Calculated properties

Pt-Cd compound Pt3Cd in Pm-3m, on the lattice of Pt3Ag
functional: HISS
remark: doubtful
mean Fermi velocity: 5.282 10⁵ m/s

barium tantalum oxide (BaTaO3) in Pm-3m, on the lattice of BaScO3
functional: DFT (r2SCAN)
mean distance to the nearest neighbour: 2.261 Å
mean distance from the Ta site to its 6 nearest neighbours: 2.088 Å

magnesium mercury telluride (MgHg3Te4) in P-43m
functional: DFT (PBEsol)
volume: 34.3 Å³ per atom

barium fluoride (BaF2) in P-62m
functional: DFT (r2SCAN)
lattice constant a: 6.813 Å
lattice constant c: 3.975 Å
density: 5.466 g/cm³
mean distance to the nearest neighbour: 2.664 Å
experiment: BaF2 (phase not stated): density 4.89 g/cm³ (cubic)

silver titanium fluoride (Ag3TiF7) in R3m, -1% uniaxial strain along [11-20]
functional: DFT (r2SCAN)
lowest optical phonon at the zone centre (negative if imaginary): 65.64 cm⁻¹
mean electronic relative permittivity: 3.451
long-wavelength refractive index (mean over directions): 1.858

magnesium scandium nitride (MgSc2N) in R-3m
functional: MACE-MPA-0 (machine-learned potential)
remark: without LO-TO splitting
top optical phonon: 389 cm⁻¹

silver mercury scandium selenide (AgHg2ScSe4) in I-42m
functional: SevenNet-l3i5 (machine-learned potential)
elastic constant C44: 14.04 GPa
Poisson's ratio (Hill average): 0.387
longitudinal speed of sound in a polycrystal: 2.950 km/s
transverse speed of sound in a polycrystal: 1.266 km/s
elastic Debye temperature: 137.5 K

calcium oxide (CaO2) in Immm
functional: DFT (PBEsol)
lowest optical phonon at the zone centre (negative if imaginary): 222.7 cm⁻¹
mean lattice thermal conductivity at 300 K: 10.85 W/(m K)
mean lattice thermal conductivity at 300 K with a single isotope of each element: 10.94 W/(m K)

cesium rubidium iridium sulfide (CsRb2Ir3S6) in Cm
functional: MACE-MPA-0 (machine-learned potential)
energy of formation: -0.62 eV per atom

rubidium silver cadmium telluride (RbAgCdTe2) in I-4m2, on the lattice of RbNaCdTe2
functional: hybrid DFT (HSE06)
mean distance to the nearest neighbour: 3.150 Å
mean distance from the Ag site to its 4 nearest neighbours: 2.931 Å

CuBS2 in I-42d
functional: DFT (r2SCAN)
highest zone-centre vibration of the computed cell: 653.9 cm⁻¹

NaLiBe2P2 in P-3m1
functional: AFQMC
cohesive energy: 3.421 eV/atom

titanium aluminum nitride (Ti2AlN) in R-3m
functional: hybrid DFT (HSE06)
remark: doubtful: it includes the strain energy of another functional's geometry
energy relative to the P63/mmc structure: 72.93 meV/atom

Hf-Mo compound Hf2Mo in I4/mmm
functional: DFT (r2SCAN)
density of states within about 0.2 eV of the Fermi level: 1.260 states/eV per atom
mean Fermi velocity: 3.612 10⁵ m/s

Ga5SbAs4 in I-4
functional: GFN1-xTB (tight binding)
volume: 25.0 Å³ per atom

Ca3Al2O6 in I4/mmm, at 6 GPa
functional: DFT (PBEsol)
volume: 11.0 Å³ per atom
experiment: Ca3Al2O6 (Pm-3m) at ambient pressure: volume 13.43 Å³/atom (diffraction)

HfSiO4 in I4_1/a, on the lattice of TiSiO4
functional: hybrid DFT (HSE06)
computed smallest direct gap: 7.168 eV

VW2CN2 in Amm2, on the lattice of NbW2CN2
functional: DFT (r2SCAN)
mean distance to the nearest neighbour: 2.195 Å
mean distance from the V site to its 6 nearest neighbours: 2.206 Å

Hf-Nb-Ru-Zn compound HfNbRuZn in I4/mmm
functional: hybrid DFT (HSE06)
computed band gap: 0.00 eV

scandium indium nitride (ScInN2) in R-3m
functional: DFT-LDA
bulk modulus: 211 GPa

Ta-Nb-Ni compound TaNbNi in Fmmm
functional: SevenNet-l3i5 (machine-learned potential)
volume: 15.8 Å³ per atom

NaS2F2 in C2/m
functional: DFT (PBEsol)
elastic Debye temperature: 326.1 K

Sr2AlNbO6 in Fm-3m
functional: GLLB-SC
computed band gap: 5.44 eV

Ta-Ga compound Ta3Ga in Pm-3n
functional: DFT (r2SCAN)
density of states within about 0.2 eV of the Fermi level: 1.273 states/eV per atom